Calculated properties

compound  symmetry  case  functional  remark  largest atomic spin magnetic moment [μB]  lab value
Al2SeS  -  P substituting for Se in a sheet, 1 in 9  PBE  -  0.221  -
Sc3Ga2AlN6  P3m1  Zn substituting for Ga (site 1 of 2), 1 in 6  PBE  -  0.176  -
hexagonal cesium manganese iodide (CsMnI$_3$)  P6$_3$/mmc, #194  -  r2SCAN  -  4.454  ordered moment = 3.7 μB (powder, for Mn, neutron diffraction)
monoclinic In$_2$Ga$_2$AlP$_5$ (indium gallium aluminum phosphide)  Cm, #8  neutral point defect $\mathrm{Ga_{P}}$ (next to 2 Al, 1 Ga and 1 In), supercell of 30 atoms  LDA  -  0.000  -
MgFeF4  Cmmm  -  PBE  -  3.685  -
monoclinic nickel phosphorus trisulfide (NiPS$_3$)  C2/m, #12  -  PBE  -  1.072  ordered moment = 1.05 μB (monoclinic layered honeycomb, for Ni, quoted from earlier experiment)
tin dioxide (SnO$_2$)  -  film with its surfaces parallel to the (001) planes, approximately 8 Å thick, with V on the outermost Sn sites  PBE  -  0.961  -
monoclinic AlIn$_2$N$_2$P  Cm, #8  neutral point defect $\mathrm{V_{Al}}$ (next to 1 N), supercell of 36 atoms  r2SCAN  -  0.589  -
MnPBr  Pca21  (100) surface, 5.8 Å film  LDA  not the ground state  3.155  -
Cd2SeSO8  Pm  Ag substituting for Cd (site 2 of 2), 1 in 4  r2SCAN  -  0.483  -
rhombohedral nickel oxide (NiO)  R$\bar{3}$m, #166  -  mBJ  -  1.716  ordered moment = 2 μB (rhombohedral, for Ni, neutron diffraction)
hexagonal silica (SiO$_2$)  P6$_3$22, #182  point defect $\mathrm{B_{Si}}$, 1-in-12 replacement  PBEsol+D3  doubtful: the cell's symmetry or starting geometry may have kept it from a lower structure  0.227  -
triclinic HZn$_2$AsO$_5$  P$\bar{1}$, #2  point defect $\mathrm{Si_{As}}$, 1-in-4 replacement  r2SCAN+D4  -  0.204  -
Li6CoCl8  I4/mmm  -  PBE  -  2.495  -
MgCr2Se4  Fd-3m  -  PBEsol+U  -  3.397  -
alpha-FeSO4  Cmcm  -  PBE  -  3.614  ordered moment = 4.1 μB (orthorhombic, for Fe, 4.2 K)
monoclinic GeSi$_2$N$_4$  P2$_1$/m, #11  neutral point defect $\mathrm{V_{Si}}$ (site 1 of 2), supercell of 28 atoms  optB88-vdW  -  0.918  -
tetragonal ZrHfSi$_2$O$_8$  I$\bar{4}$m2, #119  point defect $\mathrm{Nb_{Hf}}$, 1-in-4 replacement  PBE  doubtful  0.545  -
tetragonal Co-Pt-Ni compound CoPtNi  P4/nmm, #129  -  PBEsol  -  0.000  -
orthorhombic HfVO$_4$ (hafnium vanadium oxide)  Cmmm, #65  neutral point defect $\mathrm{Vac_{O}}$ (next to 2 Hf and 1 V), supercell of 24 atoms  PBE  doubtful  1.251  -
CeB6  Pm-3m  -  LDA  -  0.475  ordered moment = 0.7 μB (CaB6 type, for Ce, 1.3 K)
tetragonal BaEuTi$_2$O$_6$ (barium europium titanium oxide)  I$\bar{4}$2m, #121  -  PBEsol+U  -  6.680  -
CrTiBr$_5$Cl  -  free-standing 2D crystal  PBE  -  2.859  -
rhombohedral ordered Mg$_{0.5}$Zn$_{0.5}$O  R$\bar{3}$m, #166  point defect $\mathrm{N_{O}}$, 1-in-14 replacement  PBEsol  doubtful  0.375  -
β-silicon nitride  P6$_3$/m, #176  neutral point defect $\mathrm{V_{N}}$ (site 1 of 2), supercell of 28 atoms  WC  -  0.208  -
rhombohedral chromium silicon telluride (CrSiTe$_3$)  R$\bar{3}$, #148  -  r2SCAN  -  3.023  ordered moment = 2.86 μB (layered rhombohedral, single crystal, for Cr, 2 K, dc magnetization)
ordered CrI$_{1.5}$Br$_{1.5}$  -  free-standing 2D crystal  LDA  -  3.249  -
tetragonal PrYH$_6$ (praseodymium yttrium hydride)  P4/mmm, #123  -  PBEsol  -  2.027  -
tungsten ditelluride (WTe$_2$)  -  point defect $\mathrm{Sb_{W}}$ in a sheet, 1-in-12 replacement  RPBE  -  0.110  -
monoclinic HfTaRu$_2$O$_8$ (hafnium tantalum ruthenium oxide)  C2/m, #12  -  HSE06  -  1.211  -
cubic FePb$_2$TaO$_6$ (iron lead tantalum oxide)  Fm$\bar{3}$m, #225  -  PBEsol  -  3.896  FePb2TaO6 (alloy, R3m): ordered moment = 3.08 μB (for Fe, 10 K, neutron powder diffraction)
galena (lead sulfide)  Fm$\bar{3}$m, #225  neutral point defect $\mathrm{S_{Pb}}$, supercell of 32 atoms  r2SCAN+rVV10  -  0.444  -